Calculated properties

| compound | space group | system | theory | volume [Å³ per atom] | experiment |
|---|---|---|---|---|---|
| anatase TiO2 | I41/amd | -3% biaxial strain in the (100) plane | GFN1-xTB (tight binding) | 10 | unstrained TiO2 (I41/amd): volume 12.01 Å³/atom (diffraction) |
| yttrium gallium nitride (YGaN2) | P3m1, no. 156 | - | PET-OMAD-S (machine-learned potential) | 15 | - |